CuC4N10H10Br2 (P-1): calculated and measured properties

### Volume
| source | value | notes |
|---|---|---|
| rVV10 | 10.84 Å³/atom | calculated |
| r2SCAN+rVV10 | 10.51 Å³/atom | calculated |
| r2SCAN+D3(BJ) | 10.64 Å³/atom | calculated |
| HSE06+D3(BJ) | 10.77 Å³/atom | calculated |
| expt. | 11.06 Å³/atom | 295 K, diffraction |